Compound & Symmetry & Theory & Volume at 300 K with vibrations by a learned potential [Å³ per atom] & experiment \\
\hline
Ba2Ag3Ge5 & P-4m2 & a learned potential, at 300 K with vibrations, on a structure that the potential relaxed and DFT didn't & 22.87 & - \\
NiSi4P3 & Pmm2 & a learned potential, at 300 K with vibrations, on a structure that the potential relaxed and DFT didn't & 17.90 & - \\
Ho2AlSi2 (holmium aluminum silicide) & P4/mbm & a learned potential, at 300 K with vibrations, on a structure that the potential relaxed and DFT didn't & 19.72 & Ho2AlSi2 (Immm): volume 19.78 Å³/atom (diffraction) \\
Cr2Fe3B4 (chromium iron boride) & Immm & a learned potential, at 300 K with vibrations, on a structure that the potential relaxed and DFT didn't & 8.89 & - \\
Zr-Nb-Al-Sn compound Zr3Nb2AlSn3 & P63/mcm & a learned potential, at 300 K with vibrations, on a structure that the potential relaxed and DFT didn't & 19.98 & - \\
Dy-Hg-Tl-Sn compound Dy3Hg2TlSn2 & Cmcm & a learned potential, at 300 K with vibrations, on a structure that the potential relaxed and DFT didn't & 25.02 & - \\
Y-Mg-Rh compound Y2MgRh & Fm-3m & a learned potential, at 300 K with vibrations, on a structure that the potential relaxed and DFT didn't & 22.70 & - \\
Pr-Rh-Tl-Pb compound PrRhTl4Pb & P4/mmm & a learned potential, at 300 K with vibrations, on a structure that the potential relaxed and DFT didn't & 24.89 & - \\
MgRh2Ge (magnesium rhodium germanide) & Fm-3m & a learned potential, at 300 K with vibrations, on a structure that the potential relaxed and DFT didn't & 13.78 & - \\